Calculated properties

HSE06@PBE run on BaSrF2Cl2 [Imma, orthorhombic], +1.5% [001] uniaxial strain finished: computed minimum vertical band gap = 7.083 eV
PW91 run on AgCoO2 [R-3m], on the lattice of NaCoO2 finished: computed minimum vertical band gap = 0.444 eV
AM05 run on Al3P2As [Imm2], -1% uniaxial strain along [001] finished: computed minimum vertical band gap = 1.528 eV
GW (G0W0@PBEsol) run on In2GaAlO6 [R3], +2% uniaxial strain along [0001], other dimensions held finished: computed minimum vertical band gap = 3.703 eV
DFT (PBE) run on ScGaAlN3 [I4mm, tetragonal], -1.5% [110] uniaxial strain finished: computed minimum vertical band gap = 0.825 eV
r2SCAN meta-GGA run on GeSi2N4 [Pm, monoclinic], +1.5% isotropic strain within the (100) plane finished: computed minimum vertical band gap = 3.928 eV
HSE06@PBE run on ordered Hf0.75Zr0.25S2 [P2/m, monoclinic] finished: computed minimum vertical band gap = 1.860 eV
DFT (PBEsol) run on rock-salt barium telluride [Fm-3m, cubic], uniaxially strained by +2.4% along [001], zero transverse strain finished: computed minimum vertical band gap = 1.958 eV
mBJ run on ordered SnS0.75Se0.25 [Imm2, orthorhombic], -2% [100] uniaxial strain finished: computed minimum vertical band gap = 0.750 eV; vs expt.: SnS0.75Se0.25 (alloy, orthorhombic, Pnma): smallest direct gap 1.2 eV (film, UV-Vis transmission)
HSE03 run on TeSe2 [P43212] (remark: doubtful: the step to a band edge, which was taken from another method's bands, may not hold here) finished: computed minimum vertical band gap = 1.325 eV
GW (G0W0@PBE) run on TiNF [F-43m], on the lattice of HfNF finished: computed minimum vertical band gap = 2.886 eV
GW (G0W0@PBE) run on HfSnS4 [P-3m1, trigonal], ε_biax = +1.6% in the (0001) plane, all other strains zero finished: computed minimum vertical band gap = 2.581 eV